Simulation summary

SrAuSbTe3 [P21/m] was studied in GGA-PBEsol, where its average volume per atom equals 30.3 Å³/atom.
Within r²SCAN, ScAuZnAl [F4̄3m] is found to have an average volume per atom of 16.8 Å³/atom.
Th₄Cu₃AgAs₄O₄ [I4̄2m] was studied in r²SCAN, where its average volume per atom equals 17.1 Å³/atom.
Within PET-OMat-S (machine-learned potential), vanadium(III) fluoride (VF₃) [Pnma] is found to have an average volume per atom of 14.3 Å³/atom. When VF3 (R-3c) is measured, the volume is 12.95 Å³/atom (diffraction).